DFT results

r2SCAN gives SnAgF6 [P-1] a unit-cell parameter a of 5.164 Å, a b-axis length of 5.167 Å and a lattice parameter c of 5.672 Å. In experiments on SnAgF6 (P-1), a = 5.204, b = 5.253, c = 5.632 Å (powder, on the paper's own axes). optB88-vdW predicts that a (100) slab of Al2GaInP4 [I-42m] (11.1 Å film) has an EA of 4.25 eV. PBEsol gives the point defect V_Hg^× in beta-mercury tetraborate (48-atom cell) a total magnetization of the cell of 2 μ_B and a maximum local spin moment of 0.266 μ_B. rVV10 predicts that a sheet of Hf3TiS5Se3 [Cm] (1 layer) has a mean nearest-neighbour (NN) spacing of 2.531 Å, a thickness d from the bottommost to the topmost atom of 3.102 Å, a unit-cell parameter a of 7.330 Å and a b-axis length of 7.331 Å. r2SCAN predicts that the (10-10) surface of WCr2 [P63/mmc] (12.4 Å film) has a mean nearest-neighbour (NN) spacing of 2.393 Å, a z_max − z_min of the slab's atomic positions of 11.21 Å and a shortest interatomic contact of 2.014 Å. PET-OMat-S (machine-learned potential) predicts that a (100) slab of GaRh3 [Pmmn] (4.4 Å film) has a surface energy per unit area of 1.55 J m⁻². HSE06 gives the point defect V_Se^× in a sheet of TiZr2Se6 (36-atom cell) a workfunction of 4.95 eV. PBEsol predicts that a (010) slab of NbTi3 [Amm2] (6.3 Å film) has a workfunction of 3.46 eV. BEEF-vdW predicts that the point defect Mg_Ru in Ru (ruthenium metal) (1 in 36) (remark: doubtful: it includes the strain energy of another functional's geometry) has a substitutional energy of 0.70 eV. PET-OMat-S (machine-learned potential) gives Rh4Sc5La [P4/mmm] a V/N of 19.4 A^3/atom. PET-OMat-S (machine-learned potential) gives FeCr3Mo2 [R-3m] a V/N of 12.8 A^3/atom. TM gives Pt4In7Fe [Fd-3m] (far pair) (remark: doubtful: it includes the strain energy of another functional's geometry) a pair interaction energy (negative = attractive) of -0.110 eV. r2SCAN gives the point defect Au_i^× in Au7Pt [Fm-3m] (32-atom cell) an electronic DOS in a window of about ±0.4 eV centered on the Fermi energy of 0.259 states/eV per atom. LDA gives the point defect Cd_Ag in AgCoHf4 [P4/mmm] (1 in 4) an electronic DOS in a window of about ±0.4 eV centered on the Fermi energy of 0.763 states/eV per atom, a total magnetization of the cell of 0.003 μ_B and a maximum local spin moment of 0.000 μ_B. HSE06 predicts that a (110) slab of Tl2PdF6 [Fm-3m] (6.0 Å film) has an E_vac − E_VBM of 8.40 eV. PBEsol predicts that the point defect Na_Ca in Rh2CaGe2 [I4/mmm] (1 in 5) has an electronic DOS in a window of about ±0.4 eV centered on the Fermi energy of 0.344 states/eV per atom. PBEsol gives the (001) surface of TiV5W6 [Immm] (13.0 Å film) a workfunction of 4.93 eV. r2SCAN gives the point defect P_Bi in In2AsBi [P-4m2] (1 in 8) a unit-cell parameter a of 4.499 Å, a lattice parameter c of 6.405 Å, a doped-site bond distance d_avg, averaged over the 4 nearest neighbours of 2.596 Å and a ΔV/V (per-atom volumes) of -2.571 %. r²SCAN+rVV10+SOC predicts that a 2D sheet of Pt2ZrSe4Te2 [Cm] (2 layers) (remark: doubtful) has a workfunction of 4.97 eV. HSEsol gives the point defect V_Ge^× in CoFe4Ge2 [R-3m] (28-atom cell) (remark: doubtful) a total magnetization of the cell of 52.3 μ_B. r2SCAN predicts that the point defect Au_Cu in Al3Cu2PdZr3 [P-62m] (1 in 12) has a unit-cell parameter a of 6.602 Å, a lattice parameter c of 4.056 Å, a doped-site bond distance d_avg, averaged over the 9 nearest neighbours of 2.788 Å and a ΔV/V (per-atom volumes) of 0.685 %. AM05 gives ZrHfSi4C6 [Cm] (remark: doubtful: it includes the strain energy of another functional's geometry) a ΔH_mix relative to ZrSi2C3 (Imm2) and HfSi2C3 (Imm2) of 0.366 meV atom⁻¹. PBEsol predicts that a (100) slab of Ga2InP3 [C2] (11.8 Å film) has a surface energy per unit area of 0.79 J m⁻². LDA gives a (001) slab of TlAg2AsS4 [I222] (12.1 Å film) an E_vac − E_VBM of 5.35 eV. PBEsol+DMFT gives NaCoBa2N [P4/mmm] a computed band-gap energy of 0.00 eV. PBEsol predicts that a (001) slab of NiTaB [Cmcm] (7.6 Å film) (remark: doubtful) has an electronic DOS in a window of about ±0.2 eV centered on the Fermi energy of 0.639 states/eV per atom. HSE06 predicts that the (11-20) surface of CsRbO [R3m] (6.2 Å film) has an E_vac − E_VBM of 2.85 eV. r2SCAN gives the point defect V_W^× (4-fold site) in KNdW2O8 (potassium neodymium tungstate) [C2/m] (24-atom cell, from the pure elements) a ΔE_f of 13.22 eV. r2SCAN predicts that the point defect Cr_Be in B3 beryllium telluride (1 in 27) has a computed widest band gap in the vicinity of the Fermi level of 1.508 eV and a computed E_LUMO − E_HOMO of 0.000 eV. As measured, undoped BeTe (zincblende, F-43m) has a band gap of 2.7 eV. r2SCAN predicts that the point defect O_i^× in CaTa2O6 (calcium metatantalate) [C2/m] (36-atom cell) has a computed widest band gap in the vicinity of the Fermi level of 3.966 eV and a computed E_LUMO − E_HOMO of 3.966 eV. Experiment gives undoped CaTa2O6 (phase not stated) a band gap of 4.0 eV. r²SCAN+SOC predicts that a neutral H interstitial in Mo2Si3C5 [Cm] (30-atom cell, from the pure elements) (remark: doubtful: it includes the strain energy of another functional's geometry) has a ΔE_f of 0.72 eV. PBEsol predicts that the (001) surface of FeCo3Ge [Cmcm] (7.9 Å film) has a workfunction of 4.87 eV.